| Formula | Symmetry | Case | Theory | Remark | Result | experiment |
|---|---|---|---|---|---|---|
| Nb$_{2}$Ni$_{2}$In | P4/mbm | - | MACE-MPA-0 (machine-learned potential) | - | lowest optical phonon at the zone centre (negative if imaginary) 90.68 cm⁻¹ | - |
| Mg$_{3}$WPd$_{12}$ | P4/mmm | external pressure of 12 GPa | r2SCAN meta-GGA | - | change in volume -6.133 % | - |
| Zr$_{6}$WSb$_{2}$ | P-62m | - | DFT (PBEsol) | without LO-TO splitting | highest zone-center phonon frequency 213 cm-1 | - |
| ordered Ge$_{0.8125}$Sn$_{0.1875}$ | R3m | - | PET-MAD-S 1.6 (machine-learned potential) | - | formation energy 0.04 eV/atom | - |
| Mg$_{2}$ZnSnSe$_{4}$ | Pmm2 | - | DFT (PBEsol) | - | formation energy -0.78 eV/atom | - |
| LuNi$_{5}$ | P6/mmm | +1% [0001] uniaxial strain | DFT (PBEsol) | - | mean transverse strain -0.252 % | - |
| LaAgPb | P63mc | - | r2SCAN meta-GGA | - | calculated band gap 0.00 eV | - |
| Mg3Cu4Ga | I4/mmm | - | DFT (PBEsol) | - | density of states within about 0.2 eV of the Fermi level 0.222 states/eV per atom | - |
| zincblende magnesium selenide | F-43m | (001)-plane biaxial strain: -3% | HSE06+BSE | - | reflectance at 589 nm 17.57 %; refractive index at 589 nm 2.443 | unstrained MgSe (rock salt, Fm-3m): refractive index 2.44 (at 589 nm) |
| ordered HfSi$_{0.5}$Ge$_{0.5}$O$_{4}$ | I-4m2 | - | SevenNet-l3i5+D3(BJ) (machine-learned potential) | - | elastic constant C44 88.16 GPa; Poisson's ratio (Hill average) 0.314; longitudinal speed of sound in a polycrystal 6.929 km/s; transverse speed of sound in a polycrystal 3.612 km/s; elastic Debye temperature 537.0 K | - |
| Ba$_{2}$GdMoO$_{6}$ | P-1 | - | PBE+U | - | lattice constant a 6.001 Å; lattice constant b 6.005 Å; lattice constant c 6.015 Å | a = 5.939, b = 5.94 Å (5 K, synchrotron X-ray powder diffraction, on the paper's own axes) |
| TaWS$_{2}$Te$_{2}$ | P3m1 | (0001)-plane biaxial strain: -2.4% | HSE06+D3(BJ) | doubtful: the average over energy may be far from the value at the Fermi level itself, and can even change the other way | density of states within about 0.4 eV of the Fermi level 0.382 states/eV per atom | - |
| Ti$_{2}$W$_{2}$Cu$_{3}$ | P3m1 | - | HSE06 hybrid DFT | - | calculated band gap 0.00 eV | - |
| UMo4C4 | I4/m | - | LDA+SOC | - | density of states within about 0.2 eV of the Fermi level 0.784 states/eV per atom | - |
| IrCu$_{2}$Al$_{4}$ | Cmmm | - | AM05 | - | density of states within about 0.2 eV of the Fermi level 0.248 states/eV per atom | - |
| tetragonal pentatungsten trisilicide | - | - | HSEsol | - | calculated band gap 0.00 eV | band gap 0 eV (a metal, no gap) |
| C$_{2}$H$_{6}$Zn | P2$_{1}$/c | external pressure of 4 GPa | MACE-MPA-0+D3(BJ) (machine-learned potential) | doubtful: it relaxed to a cell whose proportions differ from the given one's by over 8%; without LO-TO splitting | highest zone-center phonon frequency 3047 cm-1 | - |
| Mg2MnCl6 | C2/m | spins ferromagnetic | rev-vdW-DF2 | doubtful | mean electron effective mass 2.25 m_e | - |
| W$_{3}$ZrS$_{7}$Te | P3m1 | - | DFT-LDA | doubtful: the average over energy may be far from the value at the Fermi level itself, and can even change the other way | density of states within about 0.4 eV of the Fermi level 0.157 states/eV per atom | - |
| ordered Hf$_{0.125}$Ti$_{0.875}$O$_{2}$ | P1 | -1% [001] uniaxial strain | r2SCAN meta-GGA | - | hole mass (harmonic mean over directions) 1.609 m_e; energy relative to the unstrained cell 0.658 meV/atom; uniaxial stress, positive in tension -1.713 GPa | - |
| Ca4HfPtO8 | P2/m | -4.5% biaxial strain in the (010) plane, other dimensions held | PET-OMAD-S (machine-learned potential) | - | energy relative to the unstrained cell 52.67 meV/atom; mean in-plane stress, positive in tension -16.45 GPa | - |
| ordered Si$_{0.5}$Ge$_{0.5}$ | P-6m2 | - | DFT (PBEsol) | - | bulk modulus 81 GPa | - |
| ordered In$_{0.2}$Al$_{0.8}$P$_{0.2}$Sb$_{0.8}$ | I-4 | external pressure of 0.5 GPa | SevenNet-l3i5 (machine-learned potential) | - | volume 28.9 Å³/atom | - |
| Fe4NiGa5 | P4/mmm | - | DFT (PBEsol) | - | density 8.848 g/cm³; mean distance to the nearest neighbour 2.478 Å; lattice constant a 2.884 Å; lattice constant c 14.23 Å; mean distance from the Ni site to its 8 nearest neighbours 2.502 Å | - |